Calculated properties

Compound	Space group	Case	Theory	Remark	Result	expt.
monoclinic Sn<sub>3</sub>HfS<sub>7</sub>Se	Pm	+1% uniaxial strain parallel to [100]	B3LYP	doubtful: the step to a band edge, which was taken from another method's bands, may not hold here	theoretical band gap 0.87 eV	-
cubic LaAlO3	Pm-3m	+1% biaxial strain in the (111) plane	PET-OMAD-S (machine-learned potential)	-	energy relative to the unstrained cell 3.094 meV/atom; mean in-plane stress, positive in tension 4.442 GPa	-
ZrN	P63/mmc	-1.5% biaxial strain in the (11-20) plane	PBEsol	without LO-TO splitting	highest zone-center phonon frequency 672 cm⁻¹	-
orthorhombic Re<sub>7</sub>W	Pmmm	+3% uniaxial strain parallel to [100]	EAM (force field)	-	energy relative to the unstrained cell 15.72 meV/atom; uniaxial stress, positive in tension 11.08 GPa	-
thortveitite-type V<sub>2</sub>Zn<sub>2</sub>O<sub>7</sub>	-	-	PBE	-	volume 13.1 Å³ per atom	volume = 12.71 Å³/atom (diffraction)
MoReSe3Te	P3m1	at 1.5 GPa	r2SCAN	-	theoretical band gap 0.00 eV	-
orthorhombic NbTaAsP	Imm2	-2.4% (010) biaxial strain	r2SCAN	-	density of states within about 0.2 eV of the Fermi level 0.148 states/eV per atom; energy relative to the unstrained cell 17.99 meV/atom; mean in-plane stress, positive in tension -7.317 GPa	-
monoclinic Ag<sub>5</sub>In<sub>3</sub>O<sub>4</sub>	Cm	-	PBEsol	doubtful: the gap is so narrow that the bands may be crossed or inverted	theoretical smallest direct gap 0.320 eV	-
CuAu-ordered InGaSb<sub>2</sub>	P-4m2	4 GPa	revPBE+D3(BJ)	-	volume 29.3 Å³ per atom	-
orthorhombic PtK<sub>2</sub>SeS	Pmmm	-1.6% (001) biaxial strain	PET-OMat-S (machine-learned potential)	-	volume 25.9 Å³ per atom	-
tetragonal AlScO<sub>3</sub>	I4/mcm	-	MACE-MPA-0+D3(BJ) (machine-learned potential)	-	lowest optical phonon at the zone centre (negative if imaginary) -294.9 cm⁻¹	-
orthorhombic Zr<sub>2</sub>HfLi	Pmm2	uniaxially strained by +1.5% along [001], zero transverse strain	PW91	-	density of states within about 0.2 eV of the Fermi level 1.241 states/eV per atom; mean Fermi velocity 2.455 10⁵ m/s	-
monoclinic Zn<sub>5</sub>Mg<sub>3</sub>SSe<sub>7</sub>	Pm	+1.5% (010) biaxial strain	PBE	-	mean electron effective mass 0.13 electron masses	-
rhombohedral GaBiO<sub>3</sub>	R3c	-0.75% (0001) biaxial strain	PBEsol	-	hole mass (harmonic mean over directions) 1.532 m_e; energy relative to the unstrained cell 1.667 meV/atom; mean in-plane stress, positive in tension -2.652 GPa	-
tetragonal Ca<sub>2</sub>H<sub>2</sub>ClBr	P4mm	-2% (001) biaxial strain	PBE+D3(BJ)	-	volume 17.5 Å³ per atom	-
Sn<sub>2</sub>SeTe<sub>3</sub>	-	ultrathin sheet	r2SCAN	doubtful	electron affinity 4.62 eV	-
hexagonal Co<sub>6</sub>VTa	P-6m2	-	PBEsol	-	density of states within about 0.2 eV of the Fermi level 0.918 states/eV per atom	-
orthorhombic Ge<sub>3</sub>S<sub>2</sub>Se	Immm	-	MACE-MPA-0 (machine-learned potential)	-	volume 21.1 Å³ per atom	-
monoclinic Mo<sub>2</sub>NbTaS<sub>8</sub>	Pm	uniaxially strained by -3.6% along [010], zero transverse strain	r2SCAN+D3(BJ)	-	density of states within about 0.4 eV of the Fermi level 0.465 states/eV per atom; energy relative to the unstrained cell 18.09 meV/atom; uniaxial stress, positive in tension -8.951 GPa	-
rhombohedral OsNbNa<sub>2</sub>O<sub>6</sub>	R-3	-	PBEsol	-	volume 11.6 Å³ per atom	-
rhombohedral P<sub>2</sub>MnFeO<sub>6</sub>	R3m	-	PET-OMat-S (machine-learned potential)	-	volume 16.8 Å³ per atom	-
trigonal Zr<sub>2</sub>W<sub>2</sub>Se<sub>7</sub>Te	P3m1	-	PBE	doubtful: it includes the strain energy of another functional's geometry	formation energy -0.76 eV per atom	-
orthorhombic MnGaSr<sub>2</sub>O<sub>5</sub>F	Pmmm	shear strain of +3% between the [100] and [001] directions	HSE06	not the ground state	largest spin moment on one atom 2.530 μB	-
orthorhombic CoTi<sub>2</sub>TaSi<sub>4</sub>	Pmmm	-	PBEsol	-	density 6.830 g/cm³; mean distance to the nearest neighbour 2.488 Å; lattice constant a 3.588 Å; lattice constant b 4.249 Å; lattice constant c 7.144 Å; mean distance from the Co site to its 12 nearest neighbours 2.639 Å	-
β-Li<sub>3</sub>N	-	+2.25% (10-10) biaxial strain	LDA	-	static dielectric constant 13.1	unstrained Li3N (P6/mmm): static permittivity = 6 (along c, infrared reflectivity)
rhombohedral BiKO<sub>2</sub>	R-3m	-	r2SCAN	without LO-TO splitting	highest zone-center phonon frequency 404 cm⁻¹	-
monoclinic TiZrHfN<sub>3</sub>	C2/m	-	MACE-MPA-0 (machine-learned potential)	-	bulk modulus 257 GPa	-
rhombohedral ScB<sub>3</sub>P<sub>4</sub>	R3m	3 GPa	GFN1-xTB (tight binding)	-	volume 13.4 Å³ per atom	-
rhombohedral Al<sub>2</sub>PSb	R3m	-	PBE	-	volume 25.3 Å³ per atom	-
Ta3Mo5	Pmmm	-	PET-MAD-S 1.6 (machine-learned potential)	-	volume 16.5 Å³ per atom	-
trigonal Ge<sub>2</sub>Sc<sub>2</sub>Te<sub>5</sub>	P-3m1	-	HSE06	-	theoretical smallest direct gap 1.037 eV	-
rhombohedral CrTiC<sub>2</sub>	R-3m	-1.2% uniaxial strain parallel to [0001]	PBEsol	-	density of states within about 0.2 eV of the Fermi level 0.499 states/eV per atom; mean Fermi velocity 2.864 10⁵ m/s; energy relative to the unstrained cell 2.024 meV/atom; uniaxial stress, positive in tension -5.935 GPa	-